First-principles data

BN in P63/mmc, hexagonal; HSE06; calculated E_g^dir: 6.08 eV [measured: BN (hexagonal (layered), P63/mmc): smallest direct gap = 6.42 eV (film, 300 K, photocurrent excitation spectroscopy)]
AgFeF4 in Cmcm; r2SCAN+U; magnetic moment: 0.00 μ_B/atom
YIrPtAl2 in I4mm, tetragonal; PBE; calculated E_g: 0.00 eV
Cs2Fe(SO4)F2 in P21/m, monoclinic; r2SCAN+U; density: 4.10 g/cm^3; energy relative to the most stable decomposition products: 4 meV/atom